Calculated properties

compound  symmetry  case  experiment  method  remark  result
AsFCl2  Cm  -  -  rev-vdW-DF2  -  mean atomic volume 25.5 Å³ per atom
Ge2MoTe4  C2/m  -  -  MS2  -  DOS within ~0.2 eV of E$_{F}$ 0.329 states/eV per atom
FeCoPtNi  Pmmm  -  -  PET-OMat-S (machine-learned potential)  without LO-TO splitting  highest phonon wavenumber at q = 0 (without LO–TO splitting) 240 1/cm
Sc$_{5}$GeTe$_{4}$  I4/m  sheared by +1.5% between the [100] and [001] axes  -  r2SCAN  -  DOS within ~0.2 eV of E$_{F}$ 0.613 states/eV per atom; E$_{strain}$ 0.516 meV atom⁻¹; shear stress τ 0.441 GPa
GeI$_{3}$F  Pnma  at a pressure of 4.5 GPa  -  PBE0  -  theoretical band gap E$_{g}$ 3.33 eV
AuNdO$_{2}$  R$\bar{3}$m  -  -  HSE06  -  net magnetization 0.75 Bohr magnetons per atom
Fe3Al2Si  P-3m1  +1% biaxial strain in the (0001) plane  -  PBEsol  doubtful  E$_{strain}$ 3.204 meV atom⁻¹
NiInSn  R3m  -  -  r2SCAN  -  E$_{f}$ 0.12 eV/atom
CeReIn$_{5}$  P4/mmm  -  -  LDA  -  E$_{f}$ -0.10 eV/atom
MgBi$_{2}$O$_{4}$  C2/m  at a pressure of 6 GPa  -  PBEsol  -  hole effective mass (harmonic mean over directions) 0.831 m₀
V2Re2C3  C2/m  -  -  MS2  -  DOS within ~0.2 eV of E$_{F}$ 0.465 states/eV per atom
Rb$_{6}$GaBAs$_{4}$  C2  lattice fixed to that of Cs$_{6}$GaBAs$_{4}$  -  r2SCAN+D3(BJ)  -  effective mass of electrons 0.36 m₀
Mn$_{6}$BSi$_{2}$  P$\bar{6}$2m  moments aligned ferromagnetically  -  PBEsol  -  DOS within ~0.2 eV of E$_{F}$ 0.795 states/eV per atom; spin polarization near E$_{F}$ 53.91 %; highest spin moment of any atom 2.011 μB
Sc$_{5}$Sb$_{4}$S  I4/mmm  -  -  HSE06  -  theoretical band gap E$_{g}$ 0.00 eV
Ba$_{4}$Pt  Pm$\bar{3}$m  -0.75% equibiaxial strain in (001)  -  PET-MAD-S 1.6 (machine-learned potential)  -  mean atomic volume 50.1 Å³ per atom
SnCu$_{2}$SbBi$_{2}$  Cm  -  -  AM05  -  theoretical band gap E$_{g}$ 0.00 eV
MgHg$_{4}$STe$_{4}$  Imm2  -  -  r2SCAN  -  lattice parameter along the a axis 4.548 Å; b lattice parameter 4.571 Å; c-axis length 31.59 Å; mass density 6.925 g/cm³; average nearest-neighbor distance 2.741 Å
PdS$_{2}$O$_{5}$  C2/c  -1.2% equibiaxial strain in (010)  -  PBEsol+DMFT  -  largest long-lived d-shell local moment in the paramagnetic state 0.014 μB; maximum short-time (τ = 0) d-shell moment 0.795 μB
CaCo$_{2}$Si$_{2}$  I4/mmm  -  -  PBEsol  -  DOS within ~0.2 eV of E$_{F}$ 0.421 states/eV per atom; shear modulus (VRH average) 86.65 GPa; E$_{Hill}$ 210.9 GPa; elastic stiffness c11 239.1 GPa; elastic stiffness c12 85.93 GPa; elastic stiffness c13 72.45 GPa
ScSbSeTe$_{2}$  -  nanosheet  -  r2SCAN  -  average in-plane Young's modulus Y$_{2D}$ 68.19 N/m
ordered GeS$_{0.25}$Se$_{0.75}$  Pm  -  GeS0.25Se0.75 (alloy, Pnma): band gap = 1.27 eV (nanostructure, diffuse reflectance)  GW (G0W0 from PBE)  -  theoretical band gap E$_{g}$ 1.29 eV
ordered Ge$_{6.5}$Si$_{0.5}$C  Cm  uniaxial [001] strain of -1%  -  r2SCAN  -  E$_{strain}$ 0.906 meV atom⁻¹; uniaxial stress σ (positive in tension) -1.567 GPa
Cd3ZnS2Te2  R3m  +1% biaxial strain in the (0001) plane, other dimensions held  -  HISS+SOC  -  theoretical band gap E$_{g}$ 0.98 eV
MnAl$_{2}$TiO$_{6}$  R3  -  -  PBEsol+DMFT  not the ground state  largest long-lived d-shell local moment in the paramagnetic state 4.820 μB; maximum short-time (τ = 0) d-shell moment 4.838 μB
cubic perovskite BaNbO$_{3}$  -  at a pressure of 2 GPa  -  PBEsol  -  DOS within ~0.2 eV of E$_{F}$ 0.241 states/eV per atom; shear modulus (VRH average) 103.3 GPa; E$_{Hill}$ 263.6 GPa; elastic stiffness c11 377.8 GPa; elastic stiffness c12 105.0 GPa; elastic stiffness c44 85.65 GPa
AlGa$_{4}$NP$_{4}$  R3m  lattice fixed to that of AlGa$_{4}$NAs$_{4}$  -  r2SCAN  -  average nearest-neighbor distance 2.297 Å; mean bond length between the P site and its 4 nearest neighbours 2.397 Å
Ge$_{2}$H$_{2}$Cl$_{4}$  P2$_{1}$/c  -  -  r2SCAN+D3(BJ)  -  average distance from the Ge site to the atoms in its nearest-neighbour shell 1.516 Å
Zr2Pt2GaBi  I-42d  +2% biaxial strain in the (110) plane  -  DD-r2SCANH+SOC  -  theoretical band gap E$_{g}$ 1.02 eV
stillwellite-type PbBPO$_{5}$  -  -  -  mBEEF  -  E$_{f}$ -2.35 eV/atom
Fe$_{5}$Ni$_{2}$  C2/m  -  -  PBEsol  -  net magnetization 1.97 Bohr magnetons per atom
Mg$_{4}$In$_{4}$Sn  Cm  -  -  r2SCAN  -  mean atomic volume 23.6 Å³ per atom
Co$_{3}$NiCu$_{2}$  P4mm  -  -  r2SCAN  -  mean atomic volume 11.0 Å³ per atom